DFT results

Calculations on Co<sub>2</sub>O(PO<sub>4</sub>) [P4<sub>1</sub>22] with r²SCAN+U yield a theoretical density of 4.36 g cm⁻³ and an energy above the lowest-energy combination of other phases of 29 meV atom⁻¹.
Calculations on Mg<sub>2</sub>Ni<sub>3</sub>Ga [P-3m1] with DFT-r2SCAN yield a heat of formation of -0.23 eV atom⁻¹.
With DFT-r2SCAN, we obtain for chalcopyrite TlAgTe<sub>2</sub> a theoretical density of 6.67 g cm⁻³, an energy above the lowest-energy combination of other phases of 30 meV atom⁻¹, an atomization energy per atom of 2.54 eV atom⁻¹ and a DOS at the Fermi level of 0.006 per eV per atom.
Calculations on La<sub>2</sub>Mn<sub>2</sub>O<sub>5</sub> [Cmcm] with r²SCAN+U yield a net spin moment of 0.00 μB per atom.
Calculations on GdU<sub>2</sub>SbO<sub>4</sub> [P4/mmm] with DFT-r2SCAN yield a mean atomic volume of 17.1 Å3/atom.
With DFT-r2SCAN, we obtain for UNb<sub>3</sub> [Fm-3m] a largest local moment of 1.20 μ_B, a μ_0M_s of 0.00 T, a Fermi-level spin polarization magnitude of 0.0 % and an energetic preference for ferromagnetism over the lowest-lying alternative ordering of -35 meV per magnetic atom.
Calculations on Li<sub>3</sub>Ni<sub>3</sub>MnO<sub>8</sub> [C2/m] with DFT-r2SCAN yield a theoretical density of 4.71 g cm⁻³, an energy above the lowest-energy combination of other phases of 32 meV atom⁻¹, an atomization energy per atom of 4.63 eV atom⁻¹ and a DOS at the Fermi level of 0.25 per eV per atom.
Calculations on BaYCuS3 [Cmcm] with DFT-HSE06 yield a calculated minimum direct band gap of 2.36 eV.
Calculations on Zr<sub>2</sub>NS [P-3m1] with r²SCAN+rVV10 (remark: the magnetic order is undecided) yield a largest local moment of 0.04 μ_B, a μ_0M_s of 0.04 T, a Fermi-level spin polarization magnitude of 10 % and an energetic preference for ferromagnetism over the lowest-lying alternative ordering of 0.3 meV per magnetic atom.
Calculations on CsBrF<sub>6</sub> (cesium hexafluorobromate) [P6<sub>3</sub>mc] with DFT-PBE yield a theoretical density of 1.80 g cm⁻³, an energy above the lowest-energy combination of other phases of 33 meV atom⁻¹ and an atomization energy per atom of 2.64 eV atom⁻¹.
With r²SCAN+rVV10, we obtain for Li<sub>2</sub>HfI<sub>6</sub> [C2] a net spin moment of 0.00 μB per atom.
With r²SCAN+U, we obtain for Zn<sub>3</sub>FeInO<sub>6</sub> [R3m] a theoretical density of 5.88 g cm⁻³ and an energy above the lowest-energy combination of other phases of 10 meV atom⁻¹.
With G0W0 with the Bethe-Salpeter equation (from r²SCAN), we obtain for Cs2NaBr3 [Immm] a calculated optical band gap (G0W0-BSE) of 5.81 eV, a lowest direct excitonic transition energy from G₀W₀ and the Bethe–Salpeter equation of 5.85 eV and a calculated E<sub>b</sub> of the optical-gap exciton of 0.92 eV.
With PBE+D3, we obtain for NOCl<sub>2</sub> [P2<sub>1</sub>] a mean atomic volume of 23.1 Å3/atom.
Calculations on CuGaGeS<sub>4</sub> [P2] with r²SCANh yield a heat of formation of -0.59 eV atom⁻¹.
With DFT-PBE, we obtain for Cr3AlB4 [Pmmm] a mean atomic volume of 8.7 Å3/atom. In experiments on it, the volume is 8.83 Å³/atom (diffraction).